With PBEsol, we obtain for calcium zirconate [Pm-3m] (lattice parameters set to CaGeO3 values) a lowest optical phonon at the zone centre (negative if imaginary) of -363.6 cm⁻¹.
With r2SCAN, we obtain for PbZn3Se3Te [P3m1] (lattice parameters set to CdZn3Se3Te values) a mean distance to the nearest neighbour of 2.523 Å and a mean distance from the Pb site to its 4 nearest neighbours of 2.969 Å.
With r²SCAN+D4, we obtain for LiSrTlCl6 [P312] a lowest optical phonon at the zone centre (negative if imaginary) of 10.13 cm⁻¹, a mean electronic relative permittivity of 3.209 and a long-wavelength refractive index (mean over directions) of 1.791.
Calculations on CoAgCu3 [R3m] with HSE03 yield a net magnetic moment of 0.38 μB per atom.
With r²SCAN+SOC, we obtain for Sn2Si3 [Imm2] (lattice parameters set to Ge2Si3 values) a density of states within about 0.2 eV of the Fermi level of 0.073 states/eV per atom.
Calculations on KAlC2O6 [R-3] with r2SCAN yield a mean electron effective mass of 1.27 electron masses.
Calculations on LiAgSe [Cmme] with DSH yield a calculated band gap of 3.09 eV.
With HSE12s, we obtain for alpha-VIr [Cmmm] (+2.4% uniaxial strain along [010]) a volume of 13.5 Å³ per atom. When unstrained VIr (Cmmm) is measured, the volume is 13.67 Å³/atom (diffraction).